IrO2 in P42/mnm, +2% uniaxial strain along [001] | PET-OMAD-S (machine-learned potential) | volume 10.6 A^3/atom; vs measured: unstrained IrO2 (P42/mnm): volume 10.68 Å³/atom (diffraction)
ordered ZnS0.5Se0.5 in P3m1, -3.6% biaxial strain parallel to (0001) | PBEsol | volume 19.7 A^3/atom
MnPtNi2 in Pmmm, -0.5% uniaxial strain along [001] | PET-OMat-S (machine-learned potential) | volume 12.7 A^3/atom
Si3Ge5 in Cm | GFN1-xTB (tight binding) | volume 23.4 A^3/atom
HfZrSiGe in Pm | PBEsol | volume 17.5 A^3/atom
LuTaO4 in P-4m2 | r²SCAN | volume 11.0 A^3/atom; vs measured: LuTaO4 (P2/c): volume 11.92 Å³/atom (diffraction)
NbMoSn2S8 in Pmm2, +2.25% biaxial strain parallel to (010) | PBE+D3(BJ) | volume 21.1 A^3/atom
MnMoGe2 in P2_1, -1% biaxial strain parallel to (001) | MACE-MPA-0 (machine-learned potential) | volume 14.7 A^3/atom
SrS2 in I4/mmm | PBEsol | volume 25.4 A^3/atom
SrTaNb2C6 in Cm | PBE | volume 12.7 A^3/atom
Ga5SbP4As2 in Cm | PET-OMat-S (machine-learned potential) | volume 23.1 A^3/atom
Ti3W2VN6 in Amm2, pressure: 6 GPa | MS2 | volume 9.3 A^3/atom
CdHgSSe in R3m, -2% biaxial strain in the (0001) plane | PBEsol | volume 26.3 A^3/atom
Pd | PBEsol | volume 14.6 A^3/atom; vs measured: volume 14.75 Å³/atom (diffraction)
SbTe4 in P4/mcc, -2.25% biaxial strain parallel to (001) | PET-OMat-S (machine-learned potential) | volume 32.9 A^3/atom
MgCdZn2O4 in P3m1 | SevenNet-0+D3(BJ) (machine-learned potential) | volume 13.1 A^3/atom
ordered In0.75Ga0.25N in Cm | GFN1-xTB (tight binding) | volume 16.1 A^3/atom
ordered CuS0.5Se0.5 in P3m1, pressure: 10 GPa | PBE | volume 16.8 A^3/atom
TaGe in P6_3/mmc, P = 4 GPa, initial structure: wurtzite | PBE | volume 21.6 A^3/atom
MnAu2 in I4/mmm, +2.4% biaxial strain parallel to (001) | PBEsol | volume 16.4 A^3/atom
ordered Mg0.25Zn0.75O in P3m1 | PBE | volume 12.3 A^3/atom
Bi2InN3 in P-3m1 | PBE | volume 15.8 A^3/atom
ordered Hg0.5Zn0.5Te in P-4m2 | PBEsol+U | volume 30.9 A^3/atom
TiTaNb4N6 in P3m1 | PBE | volume 10.6 A^3/atom